How well do first-principles methods describe CsBiF6 (R-3)?

Lattice constant c. Calculations give 8.469 Å with PBE, 7.81 Å with LDA, 8.178 Å with PBEsol and 8.127 Å with r2SCAN. Measurements give 8.27 Å (powder).

Lattice constant a. Calculations give 7.928 Å with r2SCAN, 7.649 Å with LDA, 8.025 Å with PBEsol and 8.248 Å with PBE. Measurements give 7.93 Å (powder).

Volume. Calculations give 21.28 Å³/atom with MACE-MPA-0 (machine-learned potential), 18.71 Å³/atom with r2SCAN, 16.49 Å³/atom with LDA, 17.71 Å³/atom with r2SCAN+rVV10, 20.53 Å³/atom with HSE06, 18.99 Å³/atom with PET-MAD-S 1.6 (machine-learned potential), 20.79 Å³/atom with PBE, 20.53 Å³/atom with PBE0, 21.07 Å³/atom with PET-OMat-S (machine-learned potential), 23.07 Å³/atom with RPBE, 17.59 Å³/atom with PBEsol+D3, 20.61 Å³/atom with SevenNet-l3i5 (machine-learned potential), 19.54 Å³/atom with PET-OMAD-S (machine-learned potential) and 19.01 Å³/atom with PBEsol. Measurements give 18.78 Å³/atom (diffraction).